Task: estimate the r²SCAN+SOC result for Ta2Nb3Ti2 (space group R-3m).
Answer: atomic volume 18 Å³ per atom

Q: What does HSE06 give for orthorhombic HfTiVN₄ (space group Cmc2₁, orthorhombic)?
A: The atomic volume is 10 Å³ per atom.

Q: What does r²SCAN give for tetragonal Fe₃Ni₅ (space group P4/mmm, tetragonal)?
A: The atomic volume is 11 Å³ per atom.

Task: estimate the PBEsol result for trigonal B₅AlP₅As (space group P3m1, trigonal) (+3% uniaxial strain along [11-20]).
Answer: atomic volume 13 Å³ per atom

Q: What does GAM give for tetragonal Ag₄WO₅ (space group I4/m, tetragonal) (+2% biaxial strain in the (001) plane)?
A: The atomic volume is 16 Å³ per atom.

Q: What does r²SCAN give for monoclinic Zr₂NiS₄ (space group Cm, monoclinic) (-4.5% uniaxial strain along [010])?
A: The atomic volume is 19 Å³ per atom.

Task: estimate the PBEsol result for rhombohedral Ba₃Y₄O₉ (space group R3, rhombohedral) (-1.2% biaxial strain in the (0001) plane).
Answer: atomic volume 16 Å³ per atom

Task: estimate the r²SCAN result for triclinic Ga₂AlB₂As₅ (space group P1, triclinic) (Cm order with 42% unlike pairs).
Answer: atomic volume 19 Å³ per atom

Task: estimate the r²SCAN result for hexagonal GdH₃ (space group P6₃/mmc, hexagonal) (-2% biaxial strain in the (0001) plane).
Answer: atomic volume 10 Å³ per atom
Experiment gives unstrained GdH3 (P-3c1) a volume of 10.13 Å³/atom (diffraction).

Task: estimate the r²SCAN result for orthorhombic BiSb₃S₃Te₃ (space group Imm2, orthorhombic).
Answer: atomic volume 28 Å³ per atom

Q: What does r²SCAN+rVV10 give for Ba3Ta2CrO9 (space group P-3m1) (+1% uniaxial strain along [0001])?
A: The atomic volume is 13 Å³ per atom.

Q: What does HSE06 give for H8Ni3P2O12 (space group P21/c)?
A: The atomic volume is 8 Å³ per atom.